| compound | symmetry | case | functional | remark | result | expt. |
|---|---|---|---|---|---|---|
| ScTi6W | P-6m2 | - | DFT (LDA) | - | formation energy from the elements 0.10 eV atom⁻¹ | - |
| WSeTe | - | 2D slab | DFT-PBE | doubtful | E_vac − E_VBM 4.55 eV | - |
| MoWSSe3 | P3m1, no. 156 | -1.5% biaxial strain in the (0001) plane | PET-OMat-S+D3(BJ) (machine-learned potential) | - | volume 18.9 Å^3/atom | - |
| Ti2ZrBa3O9 | Pmm2, no. 25 | at 1.5 GPa | DFT-PBE | doubtful | reciprocal of the direction-averaged inverse hole effective mass 1.236 m_e | - |
| In2PAs | I-42d | +0.8% biaxial strain in the (100) plane | DFT-HSE06 | - | calculated band gap E_g 0.63 eV | - |
| Au3AgO2 | R-3m, no. 166 | +1.5% biaxial strain in the (0001) plane, other dimensions held | revPBE | - | reciprocal of the direction-averaged inverse hole effective mass 0.473 m_e; elastic strain energy 3.810 meV atom⁻¹; average of the two in-plane principal stresses (tension taken as positive) 1.933 GPa | - |
| Bi4Sr3 | Fdd2, no. 43 | - | SevenNet-0 (machine-learned potential) | - | formation energy from the elements -0.73 eV atom⁻¹ | - |
| Rh5Sc | P6/mmm, no. 191 | - | DFT-PBE | - | electronic density of states near the Fermi level (within about 0.2 eV) 1.343 states/eV per atom | - |
| ordered Sn0.125Si0.875 | Pm, no. 6 | - | DFT (LDA) | - | minimum optical phonon frequency ω_min at the Γ point (imaginary modes negative) 31.85 1/cm | - |
| ordered Sn0.5Ge0.25Si0.25 | Pmm2, no. 25 | - | DFT-PBEsol | - | maximum first-shell Sn–neighbour separation r_max 2.764 angstrom | - |
| chalcopyrite silver gallium sulfide | I-42d, no. 122 | +1% biaxial strain in the (001) plane | PET-OMAD-S (machine-learned potential) | - | elastic strain energy 0.940 meV atom⁻¹; average of the two in-plane principal stresses (tension taken as positive) 0.671 GPa | - |
| Sn2CuPt | P-3m1, no. 164 | +2% biaxial strain in the (0001) plane, other dimensions held | DFT (LDA) | - | average nearest-neighbor distance 2.660 angstrom; shortest Sn nearest-neighbour distance 2.723 angstrom; maximum first-shell Sn–neighbour separation r_max 2.726 angstrom | - |
| lanthanum scandate | P3m1, no. 156 | - | SevenNet-0 (machine-learned potential) | without LO-TO splitting | maximum zone-center phonon frequency (no LO-TO splitting) 589 1/cm | - |
| zinc selenide | R3m, no. 160 | - | DFT-PBEsol | - | reciprocal of the direction-averaged inverse hole effective mass 0.232 m_e | ZnSe (zincblende, F-43m): hole mass 0.6 m_e (300 K) |
| gallium phosphide | P6_3mc, no. 186 | on the lattice of GaAs | DFT-PBEsol | without LO-TO splitting | maximum zone-center phonon frequency (no LO-TO splitting) 312 1/cm | unstrained GaP (zinc blende, F-43m): highest zone-centre phonon 367 cm⁻¹ (Raman spectroscopy) |
| ZrGeO4 | Cmmm | - | DFT-HSE06 | - | calculated direct gap E_g,dir 3.117 eV | - |
| tetragonal potassium hexachlorostannate | - | +3% uniaxial strain along [001], other dimensions held | DFT (LDA) | doubtful | reciprocal of the direction-averaged inverse hole effective mass 2.444 m_e | - |
| SnHfS2Se2 | - | 2D slab, +3% biaxial strain in its plane | DFT-PBE | - | calculated direct gap E_g,dir 0.430 eV | - |
| PtTi3Ge4 | Pm, no. 6 | - | DFT-PBEsol | - | calculated band gap E_g 0.00 eV | - |
| ReW | R-3m, no. 166 | at 16 GPa | DFT-PBE | - | volume 14.9 Å^3/atom | - |
| TaScSr2O6 | C2/c, no. 15 | +1% biaxial strain in the (001) plane | r2SCAN+D3(BJ) | - | volume 13.1 Å^3/atom | - |
| Hf3NbO8 | Amm2 | +2.25% biaxial strain in the (001) plane, other dimensions held | DFT-PBE | doubtful | electronic density of states near the Fermi level (within about 0.4 eV) 0.297 states/eV per atom | - |
| CdGeO2 | P4mm, no. 99 | - | rev-vdW-DF2 | - | reciprocal of the direction-averaged inverse hole effective mass 1.134 m_e | - |
| IrNiSr3O6 | R-3c, no. 167 | - | DFT-PBEsol | - | largest local spin magnetic moment μ_spin 1.276 Bohr magnetons | ordered moment 1.5 μB (rhombohedral chain structure (K4CdCl6-type), for Ni, 2 K, neutron powder diffraction) |